DFT results

Q: What does HSE give for Mg2LaZn2 (space group Fmmm, orthorhombic)?
A: The calculated band-gap energy is 0.00 eV.

Q: What does r²SCAN+rVV10 give for Sn3S3Se2Te (space group P3m1, trigonal) (at the lattice parameters of Zr3S3Se2Te)?
A: The calculated band-gap energy is 0.00 eV.

Q: What does vdW-DF-C09 give for MnWB4 (space group Immm, orthorhombic)?
A: The calculated band-gap energy is 0.00 eV.

Q: What does DFT-LDA give for LaGaTe2 (space group Pmc21)?
A: The calculated band-gap energy is 0.62 eV.

Q: What does SOGGA11 give for SbScO3 (space group R3m, rhombohedral)?
A: The calculated band-gap energy is 4.13 eV.

Task: estimate the HSE result for LiScTe2 (space group P3m1).
Answer: calculated band-gap energy 1.54 eV

Q: What does HSE give for In2Al2As3P (space group Pmm2, orthorhombic)?
A: The calculated band-gap energy is 1.66 eV.

Q: What does r²SCAN+D4 give for Bi2O2Te (bismuth oxytelluride) (space group I4/mmm, tetragonal) (remark: doubtful: the gap is so narrow that the bands may be crossed or inverted)?
A: The calculated band-gap energy is 0.12 eV.

Q: What does HSE give for La2GaSn (space group Amm2, orthorhombic) (at the lattice parameters of Sr2GaSn)?
A: The calculated band-gap energy is 0.00 eV.

Task: estimate the rev-vdW-DF2 result for TaNbCSn (space group P-3m1, trigonal) (at the lattice parameters of VNbCSn).
Answer: calculated band-gap energy 0.00 eV

Task: estimate the HISS+SOC result for AgAlTe2 (silver aluminum telluride) (space group I-42d, tetragonal).
Answer: calculated band-gap energy 2.25 eV
In experiments on AgAlTe2 (I-42d), the band gap is 2.27 eV (chalcopyrite, 300 K).

Task: estimate the HSE result for Ga3Al2N4P (space group R3m) (-1% biaxial strain in the (10-10) plane).
Answer: calculated band-gap energy 0.00 eV

Q: What does r²SCAN give for Mg4PtAgGe2 (space group P-6m2)?
A: The calculated band-gap energy is 0.00 eV.

Q: What does WC give for CuNi2Co3 (space group P4/mmm, tetragonal) (at the lattice parameters of PtNi2Co3)?
A: The calculated band-gap energy is 0.00 eV.

Task: estimate the GGA-PBEsol result for TaWMo2P4 (space group Pmm2, orthorhombic).
Answer: calculated band-gap energy 0.00 eV

Q: What does GGA-PBEsol give for BaZrO3 (space group I4/mcm) (+1.5% shear strain between [110] and [001])?
A: The calculated band-gap energy is 3.23 eV.
As measured, unstrained BaZrO3 (Pm-3m) has a band gap of 5.02 eV (powder, diffuse reflectance).

Q: What does HSE give for LiScSe2 (space group P-3m1) (on the lattice of LiScS2)?
A: The calculated band-gap energy is 1.45 eV.

Q: What does HSE give for Hf3NbN4 (space group P-6m2, hexagonal)?
A: The calculated band-gap energy is 0.00 eV.

Task: estimate the r²SCAN+SOC result for In4P3Sb (space group Pmm2, orthorhombic) (at the lattice parameters of In4As3Sb) (remark: doubtful: so small a gap may close between the k-points).
Answer: calculated band-gap energy 0.03 eV

Q: What does PBE0+SOC give for CsRbV2N4 (space group F-43m)?
A: The calculated band-gap energy is 1.90 eV.

Q: What does evGW0@r²SCAN give for Na2Ga2O2SSe (space group Pm) (+2% biaxial strain in the (001) plane)?
A: The calculated band-gap energy is 4.50 eV.

Q: What does r²SCAN+D3(BJ) give for HfMo3S5Te3 (space group P3m1)?
A: The calculated band-gap energy is 0.00 eV.

Q: What does HISS+SOC give for LiAg3I4 (space group I-42m) (+2% biaxial strain in the (001) plane)?
A: The calculated band-gap energy is 3.17 eV.

Task: estimate the r²SCAN+D3(BJ) result for BaCdF4 (space group Cmc21).
Answer: calculated band-gap energy 4.62 eV